{"compound": "ReRh2", "space_group": "Cmcm, #63", "system": "+2% biaxial strain in the (010) plane, other dimensions held", "method": "r2SCAN meta-GGA", "lowest optical phonon at the zone centre (negative if imaginary) [cm⁻¹]": 96.02}
{"compound": "Ra2YBiO6", "space_group": "C2/m, #12", "method": "r2SCAN meta-GGA", "formation energy [eV/atom]": -2.62}
{"compound": "TaNbSi2C4", "space_group": "P3m1, #156", "system": "-1.5% biaxial strain in the (10-10) plane", "method": "HSE12s", "computed band gap [eV]": 0.00}
{"compound": "rock-salt TiN", "space_group": "Fm-3m", "system": "-1.2% biaxial strain in the (111) plane", "method": "HISS", "computed band gap [eV]": 0.00, "experiment": "unstrained TiN (rock-salt (B1), Fm-3m): band gap = 0 eV (a metal, no gap)"}
{"compound": "Ta4N2PAs", "space_group": "P-6m2", "method": "r2SCAN meta-GGA", "density of states within about 0.2 eV of the Fermi level [states/eV per atom]": 0.450}
{"compound": "chalcopyrite ZnGeAs2", "method": "DFT (PBEsol)", "formation energy [eV/atom]": -0.13, "experiment": "formation enthalpy = -73.2 kJ/mol"}
{"compound": "V4SiC2S", "space_group": "P-6m2", "system": "on the lattice of Ti4SiC2S", "method": "rSCAN", "density of states within about 0.2 eV of the Fermi level [states/eV per atom]": 0.776}
{"compound": "InAl2PAs2", "space_group": "Imm2, #44", "system": "at 1 GPa", "method": "GFN1-xTB (tight binding)", "volume [Å³/atom]": 22.5}
{"compound": "Ba4NaCuO6", "space_group": "C2/m, #12", "method": "HSE06 hybrid DFT", "remark": "doubtful", "electron effective mass [m_e]": 4.30}
{"compound": "SrCaPd2Si2", "space_group": "P4mm, #99", "method": "PET-OMat-S (machine-learned potential)", "shear modulus (Hill average) [GPa]": 24.42, "Young's modulus (Hill average) [GPa]": 63.04, "elastic constant C11 [GPa]": 95.32, "elastic constant C12 [GPa]": 22.94, "elastic constant C13 [GPa]": 40.96, "elastic constant C33 [GPa]": 57.20}
{"compound": "paramontroseite VO2", "method": "HSE06 hybrid DFT", "volume [Å³/atom]": 10.7, "experiment": "volume = 11.21 Å³/atom (diffraction)"}
{"compound": "NaGaSe2", "space_group": "I-42d", "method": "B1WC", "volume [Å³/atom]": 25.7}